Calculated properties

Ti₃ZrO₈ (Cm), ε_biax = +1.5% in the (010) plane; rigid-ion Morse (force field); atomic volume: 12.4 Å³ per atom
Pb₂SnGe₃ (I4̄m2), ε_biax = +0.75% in the (001) plane; GGA-PBE; lattice parameter a: 4.531 Å; length of lattice vector c: 19.00 Å; calculated density: 6.393 g cm⁻³; nearest-neighbor distance averaged over all atoms: 2.754 Å; minimum first-shell distance around Pb: 2.782 Å; longest Pb–X distance (X = first-shell neighbor): 2.786 Å
MoWTi₂C₄ (C2/m), ε_biax = +2% in the (001) plane; r²SCAN; electronic density of states near the Fermi level (within about 0.2 eV): 0.314 states/eV per atom; elastic strain energy: 16.77 meV atom⁻¹; average of the two in-plane principal stresses (tension taken as positive): 12.84 GPa
lithium manganese phosphate (R3̄); SCAN (remark: not the ground state; doubtful: it includes the strain energy of another functional's geometry); formation energy: -2.41 eV atom⁻¹
PbFI, nanosheet; HSE; EA: 3.99 eV
Zn₄CdS₅ (R3m), +1.5% strain applied along the [0001] axis; SCAN; calculated band-gap energy: 2.02 eV; vs measured: Zn4CdS5 (alloy, F-43m): band gap = 3.25 eV (film, 190 nm, optical absorption)
Mo₃TaS₅Se₃ (P3m1), ε_biax = +2% in the (0001) plane; DFT-LDA; calculated band-gap energy: 0.00 eV
Al₂ScGa₃N₆ (P31m); HSE; calculated band-gap energy: 4.10 eV
GaInTe₂ (P4/mmm); PET-MAD-S 1.6 (machine-learned potential); bulk modulus K: 43 GPa
PbSc₂SrO₆ (P4/mmm), at 6 GPa; GGA-PBE; electronic density of states near the Fermi level (within about 0.2 eV): 0.977 states/eV per atom
PbSnTl₂I₆ (P4/mmm), at the lattice parameters of Cs₂SnPbI₆; GW (G0W0@PBE); calculated band-gap energy: 1.00 eV
GaIn₅Se₆, nanosheet, +2% in-plane biaxial strain; PET-OMat-S+D3(BJ) (machine-learned potential); elastic strain energy: 5.701 meV atom⁻¹; average in-plane stress (tensile positive): 1.271 N/m
Pb₃SnTe₄ (R3m); GGA-PBEsol (remark: without LO-TO splitting); maximum zone-center phonon frequency (no LO-TO splitting): 85 cm-1; vs measured: Sn0.25Pb0.75Te (alloy, Fm-3m): highest zone-centre phonon = 35.7 cm⁻¹ (film, 300 K, infrared reflectivity)
KAuRe2O8 (I-4); GGA-PBEsol; average electron effective mass: 0.69 m₀
cesium lead fluoride (Pm3̄m), at the lattice parameters of CsCaF₃; GGA-PBE; average electron effective mass: 0.35 m₀
ZnCdO₂ (Pmc2₁); DFT-LDA; atomic volume: 13.5 Å³ per atom
Na₅CsS₆ (Amm2); LAK; calculated direct band gap: 2.216 eV
Au₂Sc (I4/mmm); revPBE; wavenumber of the lowest-lying optical phonon at the Brillouin zone centre (negative if imaginary): 95.82 cm-1
Fe₅Mn (P3̄m1), ε_biax = -0.75% in the (0001) plane; GGA-PBEsol (remark: doubtful); elastic strain energy: 1.884 meV atom⁻¹
Cd₄S₃Se (R3m); PBE+D3(BJ); average electron effective mass: 0.09 m₀
PtSnS₄, nanosheet, +1% in-plane biaxial strain; GGA-PBE; ionization energy: 6.17 eV
MoAg (Cmmm); GGA-PBE (remark: doubtful: it includes the strain energy of another functional's geometry); formation energy: 0.54 eV atom⁻¹
MoNbS₄ (P6̄m2); GFN1-xTB (tight binding) (remark: doubtful: it relaxed to a cell whose proportions differ from the given one's by over 8%); electronic density of states near the Fermi level (within about 0.2 eV): 0.750 states/eV per atom
Pb₂GeSiO₈ (C2/m); mBJ; average electron effective mass: 0.16 m₀